Simulation summary

CsKLi$_4$Se$_2$S (P4/nmm)
functional: HSE06 hybrid DFT
energy of formation: -1.33 eV per atom

ScRe4N3 (P-6m2)
functional: r2SCAN meta-GGA
remark: the magnetic order is undecided
largest atomic moment: 0.30 μB
magnetisation: 0.08 T
size of the spin polarisation at Fermi level: 6 %
lead of parallel spins over the best other order: 1.7 meV per magnetic atom

KBa$_6$TaSi$_6$F$_{42}$ (R$\bar{3}$)
functional: r2SCAN meta-GGA
bulk modulus: 42 GPa

TaMo$_3$N$_6$ (P6$_3$/mcm)
functional: r2SCAN meta-GGA
bulk modulus: 258 GPa

SrSn$_2$TeSe$_2$ (P$\bar{3}$m1)
functional: r²SCAN+rVV10
energy of formation: -0.99 eV per atom

K$_3$SiS$_3$ (C2/m)
functional: HSE06 hybrid DFT
net moment: 0.00 μB per atom

BaLaHOF$_2$ (R$\bar{3}$m)
functional: r²SCAN+rVV10
bulk modulus: 76 GPa

LiCdTeBr (Pmn2$_1$)
functional: r2SCAN meta-GGA
density: 4.34 g/cm³
energy above competing phases: 84 meV/atom
cohesive energy: 2.63 eV/atom

Mg$_2$Pt$_2$Sc$_2$O$_9$ (P$\bar{3}$c1)
functional: HSE06 hybrid DFT
computed band gap: 3.87 eV

rock-salt ScS
functional: r²SCAN+rVV10
bulk modulus: 110 GPa

BiSn$_5$Se$_6$ (P2$_1$/m)
functional: rev-vdW-DF2
energy of formation: -0.41 eV per atom

CdGeI$_4$ (P$\bar{3}$m1)
functional: r²SCAN+rVV10
shear modulus: 10 GPa
Young's modulus: 25 GPa

Ti$_2$In$_5$ (P4/mbm)
functional: r2SCAN meta-GGA
computed band gap: 0.00 eV
experiment: band gap 0 eV (metallic, no gap)

HfTa$_2$MoRe$_4$ (I4/mmm)
functional: r2SCAN meta-GGA
bulk modulus: 283 GPa

Ba$_2$TbGaSe$_5$ (Cmc2$_1$)
functional: HSE06 hybrid DFT
energy of formation: -1.86 eV per atom

CdIn$_2$SnP$_4$ (I$\bar{4}$)
functional: r2SCAN meta-GGA
electronic permittivity by r2SCAN: 10.22